Computed values

Sc6Rh5Ge (Immm), (001) surface, 13.7 Å film; HSE03 (remark: doubtful: it includes the strain energy of another functional's geometry); surface energy γ: 1.60 J/m^2
CuGeO₃ (copper germanate) (C2/m, no. 12); r²SCAN+D3(BJ) (remark: not the ground state); calculated E_gap: 1.15 eV; vs experiment: CuGeO3 (orthorhombic chain germanate, Pmma): band gap 3.5 eV (optical absorption)
PdPt₂Co₅ (I4/mmm, no. 139), Ga substitutional on Co (next to 8 Co and 4 Pt), 1 in 20; DFT (r2SCAN); electronic DOS in a window of about ±0.4 eV centered on the Fermi energy: 0.848 states/eV per atom; spin polarization near the Fermi level: -68.65 %; M_tot per cell: 42.06 μ_B; maximum local spin moment: 2.140 μ_B
Ni₄PdSc (F4̄3m, no. 216), neutral Ni-on-Pd antisite defect, 24-atom cell, from the pure elements; r²SCAN+rVV10; E_f: 0.90 eV